DFT results

According to vdW-DF3-opt2, the (110) surface plane of Nb4WMo5 (No. 123) (9.0 Å thin film) has a calculated band gap of 0.00 eV.
According to HSE, Co5NiB2 (No. 5) has a N(E) within ~0.4 eV of EF of 0.235 states/eV per atom, a spin polarization P close to the Fermi level of -20.84 % and a largest local spin magnetic moment μ_spin of 2.036 μB.
According to TM, AlB2-type CrB2 (P6/mmm) has a calculated band gap of 0.00 eV. In experiments on it, the band gap is 0 eV (a metal, no gap).
At the r²SCAN level, the (010) surface plane of Zr2VN3 (No. 71) (8.9 Å thin film) shows a N(E) within ~0.2 eV of EF of 0.364 states/eV per atom, a spin polarization P close to the Fermi level of 6.49 % and a largest local spin magnetic moment μ_spin of 1.945 μB.